DFT results

1. MgIr₂ in Fd-3m, No. 227: PBEsol calculated band gap 0.00 eV
2. BaSrAgBi in F-43m, No. 216: HISS (remark: doubtful: the gap is so narrow that the bands may be inverted) hole conductivity effective mass (directional harmonic mean) 0.148 m_0
3. Li₂CaTiO₄ in I-42m, No. 121: PBEsol+D3(BJ) volume 10.5 A^3/atom
4. AuCu I: HSE12 volume 14.8 A^3/atom; vs experimental value: volume 14.39 Å³/atom (diffraction)
5. CdTa₂O₆ in C2/m, No. 12: PBEsol E_f -2.51 eV atom⁻¹
6. PbAgBi in P6₃mc, No. 186: WC (remark: doubtful: it includes the strain energy of another functional's geometry) E_f 0.06 eV atom⁻¹
7. SnPb2SiO8 in Cmmm: GW (G0W0@r2SCAN) calculated direct band gap 0.581 eV
8. LiVF6 in C2/m, -1.2% uniaxial strain along [001]: PBEsol average ε∞ 2.440, orientationally averaged refractive index in the long-wavelength limit 1.562
9. Ga₂In₂As₃Sb in Fmm2, No. 42: HISS effective mass of electrons 0.05 m_0
10. Tl₂VF₆ in Fm-3m, No. 225: PBEsol magnetic moment 0.11 μB per atom
11. YSc₂Ni₃ in P4/mmm, No. 123: r2SCAN ρ_calc 5.879 g/cm3, mean NN distance 2.742 angstrom, lattice parameter a 3.216 angstrom, lattice constant c 9.692 angstrom, mean first-shell distance at the Ni site 2.939 angstrom
12. HfZrAu₂ in P4mm, No. 99: HSE06 elastic Debye temperature θD 271.9 K
13. Mg₂Zn₄Se₅Te in P3, No. 143: SOGGA average ε∞ 6.643, orientationally averaged refractive index in the long-wavelength limit 2.577, birefringence (ne − no) -0.008
14. LaCuAl in P-62m, No. 189: WC calculated band gap 0.00 eV
15. HfMnPtRh in F-43m, No. 216: r2SCAN ρ_calc 13.60 g/cm3, mean NN distance 2.762 angstrom, lattice parameter a 6.379 angstrom, average nearest-neighbor distance at the 8-coordinate Pt site 2.762 angstrom
16. Zr₃CoZn₂ in P4/mmm, No. 123: HSEsol (remark: not the ground state; doubtful) volume 17.0 A^3/atom
17. ZrNbSe₄ in I-4m2, No. 119, -0.5% uniaxial strain along [001]: LDA volume 22.1 A^3/atom
18. SiGeS₂Se₂ in Imma, No. 74: SevenNet-l3i5+D3(BJ) (machine-learned potential) (remark: doubtful: it relaxed to a cell whose proportions differ from the given one's by over 8%) VRH shear modulus G 7.38 GPa, VRH Young's modulus 19.26 GPa, highest Γ-point phonon frequency of the simulation cell 509.9 cm^-1, SiSSe–GeSSe mixing energy (Cmmm endmembers as reference) 2.541 meV/atom, isotropic Poisson ratio (VRH) 0.305
19. ZnTe in F-43m, +0.75% biaxial strain in the (111) plane: r2SCAN volume 28.9 A^3/atom; vs experimental value: unstrained ZnTe (F-43m): volume 28.08 Å³/atom (diffraction)
20. ZrSSe in P2₁/m, No. 11: HSE06+D3 smallest separation between any zirconium atom and another atom 2.548 angstrom
21. NbRhCo4 in F-43m: HSE06 magnetic moment 1.29 μB per atom
22. GaGePb in R-3m, No. 166: r2SCAN+SOC electronic density of states near the Fermi level (within about 0.2 eV) 0.307 states/eV per atom
23. TlVF₆ in R-3m, No. 166: PBEsol effective mass of electrons 2.73 m_0
24. CaZn2Ga2N4 in Cm: r2SCAN (remark: without LO-TO splitting) highest Γ-point phonon frequency 741 cm^-1